Computed values

formula & symmetry & system & method & result & measured \\
\hline
C$_{14}$H$_{22}$Cl$_{2}$Cu$_{2}$N$_{4}$O$_{2}$ & P-1, triclinic & at 2 GPa & TASK & calculated direct band gap 0.919 eV & - \\
InAl3AsSb3 & R3m & - & DFT-HSE06 & calculated direct band gap 1.032 eV & - \\
Sr2AlNbO6 & Fm-3m & -3% biaxial strain in the (001) plane & DFT-HSE06 & calculated direct band gap 4.511 eV; strain energy 25.31 meV per atom; average in-plane stress (tensile positive) -12.22 GPa & - \\
cubic antiperovskite Ca3GeO & Pm-3m & at 2 GPa & LAK & calculated direct band gap 0.225 eV & Ca3GeO (Imma) at ambient pressure: band gap = 0.8 eV (powder, diffuse reflectance) \\
C$_{10}$H$_{8}$BrN$_{3}$O$_{2}$ & P2$_{1}$/m, monoclinic & - & GW (G0W0 from r2SCAN) & calculated direct band gap 4.924 eV & - \\
delafossite copper indium oxide & - & +3% shear deformation between [1-100] and [11-20] & HISS & calculated direct band gap 3.674 eV; strain energy 2.380 meV per atom; shearing stress (τ) 1.885 GPa & - \\
ZrPtS$_{4}$ (zirconium platinum sulfide) & P2/m, monoclinic & +1% uniaxial deformation along [001] & TPSSh & calculated direct band gap 1.641 eV & - \\
BiF$_{6}$NS$_{2}$ & Cmmm, orthorhombic & +1.5% shear deformation between [100] and [010] & revPBE0 & calculated direct band gap 3.686 eV & - \\